First-principles data

Crystal  Symmetry  Case  Method  Atomic volume [A^3/atom]  experimental value
tin(IV) selenide (SnSe2)  Pa-3, cubic  -  MACE-MPA-0 (machine-learned potential)  30.3  SnSe2 (P-3m1): volume = 25.73 Å³/atom (diffraction)
Li2RbCs3P2  Pm, monoclinic  -1.5% uniaxial strain along [100]  rev-vdW-DF2  34.7  -
sodium potassium niobate (KNaNb2O6)  R3m, rhombohedral  -  mBEEF  12.9  -
Ga3CuIn2O6  C2/m, monoclinic  +1.5% biaxial strain in the (001) plane  GGA-PBEsol  12.4  -
HfTa2C2  C2/m  -  r²SCAN  13.7  -
TaMoCN  Pmm2  -  GGA-PBEsol  10.4  -
Mg2CaN2O8  P-3, trigonal  -  optPBE-vdW  12.2  -
B6Sb5P  P31m, trigonal  -  r²SCAN  16.8  -